Crystal	Space group	Case	Functional	Remark	Result	experiment
α-Al₄SiC₄	-	+0.75% biaxial strain in the (0001) plane	DD-PBE0	-	computed Eg^dir 2.649 eV	unstrained Al4SiC4 (hexagonal wurtzite-type Al4SiC4, P63mc): smallest direct gap = 3.2 eV (phase modulated spectroscopic ellipsometry)
Ca₂PdCuP₂ (calcium palladium copper phosphide)	P6̄m2, No. 187	-	HSE	-	N(E) within ~0.2 eV of EF 0.165 states/eV per atom	-
CaBeZn₂S₄ (calcium beryllium zinc sulfide)	P3m1, No. 156	-	HSE	-	computed Eg^dir 3.416 eV	-
Mg₂YNi₂ intermetallic	I4/mmm, No. 139	-	GGA-PBEsol	-	softest optical mode frequency at q = 0 (negative if unstable) 107.4 1/cm	-
Ba₃MoO₆ (barium molybdenum oxide)	C2/m, No. 12	-1% biaxial strain in the (010) plane	r2SCAN+D3(BJ)	-	elastic strain energy 1.823 meV/atom; average of the two in-plane principal stresses (tension taken as positive) -1.778 GPa	-
RuAl₂ intermetallic	I4/mmm, No. 139	-0.75% uniaxial strain along [110]	r²SCAN	without LO-TO splitting	highest Γ-point phonon frequency 457 1/cm	-
MnAl₂S₂Se₂	P1, No. 1	-	HSE	-	density ρ 3.301 g/cm3; average nearest-neighbor distance 2.327 angstrom; lattice parameter a 5.619 angstrom; b lattice parameter 5.651 angstrom; c lattice constant 6.522 angstrom; average nearest-neighbor distance around Al (CN = 4) 2.329 angstrom	-
GaAl2As3	I-4m2	-2% uniaxial strain along [001]	HSE	-	computed Eg^dir 1.977 eV	-
Ge₂MoSiO₆	R3, No. 146	-	DFT-LDA	doubtful: it includes the strain energy of another functional's geometry	formation enthalpy -1.99 eV atom⁻¹	-
Sc₂AsSe	P4/mmm, No. 123	-	r²SCAN	-	lattice parameter a 3.864 angstrom; c lattice constant 5.458 angstrom; density ρ 4.967 g/cm3; average nearest-neighbor distance 2.729 angstrom	-
delafossite CuGaO2	R-3m	-	AM05	-	mean atomic volume 11.0 Å³ per atom	volume = 11.32 Å³/atom (diffraction)
hexagonal Sb₂Te	-	+1.6% uniaxial strain along [1-100], other dimensions held	TM	-	N(E) within ~0.2 eV of EF 0.069 states/eV per atom	-
InSbS₄	P2/m, No. 10	-	optPBE-vdW	-	mean atomic volume 24.1 Å³ per atom	-
B2 VRu	Pm-3m	-1.5% biaxial strain in the (110) plane	HSE	-	mean atomic volume 13.0 Å³ per atom	unstrained VRu (Pm-3m): volume = 13.50 Å³/atom (diffraction)
Y₂SSeH₂	P3̄m1, No. 164	-	HSE	-	computed Eg^dir 2.817 eV	-
Au₅Cu intermetallic	P6̄2m, No. 189	-	GGA-PBEsol	-	ρph(300 K) in the ab plane 3.631 μΩ cm; 300 K lattice-scattering resistivity along c 3.874 μΩ cm; λep 0.221; electron mean free path λ (300 K) 24.38 nm	-
AgSb (silver antimonide)	P2₁/m, No. 11	-	r²SCAN	-	N(E) within ~0.2 eV of EF 0.381 states/eV per atom; Fermi velocity averaged over the Fermi surface 9.899 10⁵ m/s; Drude plasma energy ħω_p averaged over directions 7.504 eV; (ρλ)_avg over directions 10.08 10⁻¹⁶ Ω m²	-
PtRhCu₂ intermetallic	Fm3̄m, No. 225	-	TM	-	computed Eg 0.00 eV	-
MnTe (manganese telluride)	P6₃mc, No. 186	on the lattice of CdTe	HSE	-	computed Eg 1.71 eV	MnTe (P63mc): band gap = 2.5 eV (film, 100 nm, Tauc plot from transmittance and reflectance)
Na₄HgSb₂ (sodium mercury antimonide)	R3̄m, No. 166	-	GGA-PBEsol	-	directional harmonic mean hole mass ⟨1/mh*⟩⁻¹ 0.497 m_e	-
cubic KZnF₃	-	+1.5% biaxial strain in the (001) plane	PET-OMAD-S (machine-learned potential)	-	mean atomic volume 13.6 Å³ per atom	unstrained KZnF3 (Pm-3m): volume = 13.29 Å³/atom (diffraction)
Mo₃B₄ (molybdenum boride)	Immm, No. 71	on the lattice of Ta3B4	PET-OMat-S (machine-learned potential)	-	softest optical mode frequency at q = 0 (negative if unstable) 73.83 1/cm	-
Cs₄PdPtH₄ (cesium palladium platinum hydride)	Cmmm, No. 65	-	evGW@r2SCAN	-	computed Eg 2.73 eV	-
Ti₂N (titanium nitride)	P3̄m1, No. 164	on the lattice of Hf2N	r²SCAN	doubtful: a control may not isolate what it is meant to, or may not be quite as described	ρ(300 K) 80.5 μΩ cm	-
Pd4AuIn	C2/m	at 9 GPa	r2SCAN+SOC	-	mean atomic volume 15.2 Å³ per atom	-
CdZn₆Se₇ (cadmium zinc selenide)	R3m, No. 160	-	MACE-MPA-0 (machine-learned potential)	-	single-crystal elastic constant C44 19.22 GPa; Poisson's ratio from the Hill-averaged bulk and shear moduli 0.313; longitudinal wave velocity of the polycrystalline aggregate 4.068 km/s; transverse elastic wave velocity in the polycrystal 2.121 km/s; elastic Debye temperature θD 243.0 K	-
Ag2ZnSiSeS3	P1	-	DFT-LDA	-	mean atomic volume 20.4 Å³ per atom	-
TiFe intermetallic	Cmmm, No. 65	-	MACE-MPA-0 (machine-learned potential)	without LO-TO splitting	highest Γ-point phonon frequency 279 1/cm	-
GeIn₂Te₄	R3m, No. 160	-	r2SCAN+rVV10+SOC	-	mean atomic volume 30.0 Å³ per atom	-
zinc blende BeTe	-	+0.5% uniaxial strain along [001]	HSE	-	computed Eg 2.69 eV	unstrained BeTe (F-43m): band gap = 2.8 eV
Ge₂BiInTe₅	Cm, No. 8	-	HSE	-	computed Eg^dir 0.826 eV; directional harmonic mean hole mass ⟨1/mh*⟩⁻¹ 0.177 m_e	-
CsK₂Au₃Bi₂ intermetallic	R3̄m, No. 166	-	HSE	-	maximum zone-centre vibrational frequency of the computational cell 158.3 1/cm	-